| Crystal | Symmetry | measured | Method | Remark | Result |
|---|---|---|---|---|---|
| lithium molybdenum selenide (LiMo3Se3) | P-3 | - | r2SCANh | - | theoretical min. direct gap 0.66 eV; theoretical density 5.96 g cm⁻³ |
| B-beta caesium tin iodide | - | - | HSE06 hybrid DFT | - | theoretical min. direct gap 0.72 eV |
| Tl3AsO4 | P63 | - | HSE06 hybrid DFT | - | theoretical min. direct gap 3.59 eV |
| potassium pyrosulphate (K2S2O7) | P1 | - | HSE06 hybrid DFT | - | theoretical min. direct gap 7.32 eV |
| NaSnAs | P6_3mc | smallest direct gap 0.76 eV (powder, diffuse reflectance) | r2SCAN meta-GGA | - | theoretical min. direct gap 0.85 eV |
| LiBPO4F | Cc | - | HSE06 hybrid DFT | - | theoretical min. direct gap 8.68 eV |
| monobasic potassium phosphate (KH2PO4) | Fdd2 | KH2PO4 (I-42d): band gap 7.0 eV (298 K) | DFT (PBE) | - | theoretical min. direct gap 5.38 eV |
| Rb2NbVBr6 | P-3m1 | - | HSE06 hybrid DFT | - | theoretical min. direct gap 2.78 eV |
| CoCrO2(OH)2 | Pmc2_1 | - | r2SCAN+U+rVV10 | - | theoretical min. direct gap 1.69 eV |
| Ho5O5BrCl4 | P4/ncc | - | HSE06 hybrid DFT | 4f levels left out | theoretical min. direct gap 6.14 eV |
| CsNbI3 | P-6m2 | - | r2SCAN+rVV10 | - | theoretical min. direct gap 1.62 eV |
| NaBiGa2O6 | R3 | - | HSE06 hybrid DFT | - | theoretical min. direct gap 1.86 eV |
| TiV2O4 | Cmmm | - | r2SCAN meta-GGA | - | theoretical min. direct gap 0.49 eV |
| Cs2CoO3 | C2/m | - | HSE06 hybrid DFT | - | theoretical min. direct gap 2.93 eV; theoretical density 4.60 g cm⁻³ |
| LaB2O4Cl | C2 | - | HSE06 hybrid DFT | - | theoretical min. direct gap 6.63 eV |
| monoclinic Dy2O3 | C2/m | Dy2O3 (Ia-3): band gap 4.9 eV (optical edge) | HSE06 hybrid DFT | 4f levels left out | theoretical min. direct gap 5.77 eV |